Simulation summary

## MoWN2 [P3m1], ε_biax = -2% in the (0001) plane
DFT (r2SCAN) results
calculated VBM–CBM gap: 0.00 eV

## CuAu-ordered Ga2AsP
PBE0@PBE results
calculated VBM–CBM gap: 2.50 eV
experiment: Ga2AsP (alloy, F-43m): band gap = 2.0 eV (300 K)

## Si3C5, isolated sheet, both in-plane lattice constants changed by +1.6%
HSE06@PBE results
calculated VBM–CBM gap: 1.72 eV

## Hg3Cd3S4Se2 [Cm]
optB86b-vdW results
calculated VBM–CBM gap: 0.00 eV

## rock-salt PbTe [Fm-3m], at 1.5 GPa
HSE06@PBE results
calculated VBM–CBM gap: 0.91 eV
experiment: PbTe (rock salt, Fm-3m) at ambient pressure: band gap = 0.19 eV (4 K, earlier experiment)

## Mg2Cl3Br [P-6m2]
GW (G0W0 from PBE) results
calculated VBM–CBM gap: 5.63 eV

## Pt2SnSe6 [P-3m1]
PBE+D3(BJ) results
calculated VBM–CBM gap: 0.00 eV

## GaS [R-3m]
GW (G0W0 from PBE) results
calculated VBM–CBM gap: 2.40 eV
experiment: GaS (3-layer polytype, R-3m): band gap = 2.55 eV (film, room-temperature photoluminescence)

## VBrCl [Cm], at 1 GPa
PBE+D3(BJ) results
calculated VBM–CBM gap: 1.23 eV

## Zn4Cu2AuPt [Pmmm], at the lattice parameters of CoAuCu2Zn4
DFT (PBEsol) results
calculated VBM–CBM gap: 0.00 eV

## TaW2N3 [P-6m2], +2% biaxial strain in the (0001) plane, other dimensions held
DFT-LDA results
calculated VBM–CBM gap: 0.00 eV

## SnSiC2 [P3m1], -2.25% biaxial strain in the (0001) plane
GW (G0W0 from PBE) results
calculated VBM–CBM gap: 2.12 eV

## AgCo3 [Pmmm], on the lattice of FeCo3
DFT-LDA results
calculated VBM–CBM gap: 0.00 eV

## PbSi4C5 [R3m]
GFN1-xTB (tight binding) results
calculated VBM–CBM gap: 1.87 eV

## Ge3Si [P3m1]
rSCAN results
calculated VBM–CBM gap: 0.47 eV

## Al2CuAgNi2 [Amm2]
DFT (PBE) results
calculated VBM–CBM gap: 0.00 eV

## ilmenite-type MnNiO3 [R-3], +0.8% biaxial strain in the (0001) plane
PBE+rVV10L+U results
calculated VBM–CBM gap: 1.90 eV
experiment: MnNiO3 (rhombohedral, R-3): band gap = 2.2 eV (nanostructure, UV-visible absorption)

## Ga2AsBi [P-4m2]
PBE0 results
calculated VBM–CBM gap: 0.00 eV

## Al2BiLaO6 [P4_2/mcm], under 4 GPa
HSEsol results
remark: doubtful: the step to a band edge, which was taken from another method's bands, may not hold here
calculated VBM–CBM gap: 4.26 eV

## LaScO3 [P3m1]
hybrid DFT (HSE06) results
calculated VBM–CBM gap: 5.25 eV
experiment: LaScO3 (Pnma): band gap = 6.0 eV (onset of optical conductivity)

## SnHfSe10, isolated sheet
DFT (PBEsol) results
calculated VBM–CBM gap: 0.00 eV

## InSc4Y2N7 [R3m]
DFT (PBE) results
calculated VBM–CBM gap: 0.35 eV

## ZrTiO4 [R-3m], under 9 GPa
GW (G0W0 from PBE) results
calculated VBM–CBM gap: 2.99 eV
experiment: ZrTiO4 (alloy, Pbcn) at ambient pressure: band gap = 3.65 eV (diffuse reflectance at room temperature)

## CuCoTi2 [Pm], at the lattice parameters of Zr2CoCu
TPSS results
calculated VBM–CBM gap: 0.00 eV